{"compound": "K2CdSiSe4", "space_group": "I-42m", "system": "on the lattice of K2CdSiTe4", "method": "HSE06 hybrid DFT", "computed band gap [eV]": 2.65}
{"compound": "InB₃Sb₂As₂", "space_group": "Amm2", "system": "-1.5% equibiaxial strain in (001)", "method": "DFT (PBEsol)", "computed band gap [eV]": 0.00}
{"compound": "GeSi₅", "space_group": "I-4m2", "method": "DFT (PBEsol)", "computed band gap [eV]": 0.42}
{"compound": "Sr₄ZnIn", "space_group": "P4/mmm", "method": "optB88-vdW", "computed band gap [eV]": 0.00}
{"compound": "Zr₄CN₂O", "space_group": "P2/m", "system": "keeping the Ti₄CN₂O lattice", "method": "HSE12s", "computed band gap [eV]": 0.00}
{"compound": "NaBiHf₂O₆", "space_group": "R3", "system": "+3% strain along the [11-20] axis, no transverse cell relaxation", "method": "DFT (PBEsol)", "computed band gap [eV]": 3.26}
{"compound": "half-Heusler ScPdSb", "system": "biaxially strained by +1.5% in the (001) plane, cell otherwise fixed", "method": "SCAN", "computed band gap [eV]": 0.33, "experiment": "unstrained ScPdSb (F-43m): band gap = 0.23 eV"}
{"compound": "MgInAlTe₄", "space_group": "I-4", "system": "+2% strain along the [100] axis, no transverse cell relaxation", "method": "HSE06 hybrid DFT", "computed band gap [eV]": 2.29}
{"compound": "Mg2Al5In", "space_group": "C222", "method": "HSE12", "computed band gap [eV]": 0.00}
{"compound": "Y₂Pt₆B", "space_group": "Fm-3m", "method": "vdW-DF2", "computed band gap [eV]": 0.00}
{"compound": "Cs₅AgO₂Te", "space_group": "P4/mmm", "method": "DFT (PBEsol)", "computed band gap [eV]": 1.24}
{"compound": "ScInTe₃", "space_group": "P2₁/m", "method": "HSE06 hybrid DFT", "computed band gap [eV]": 1.27}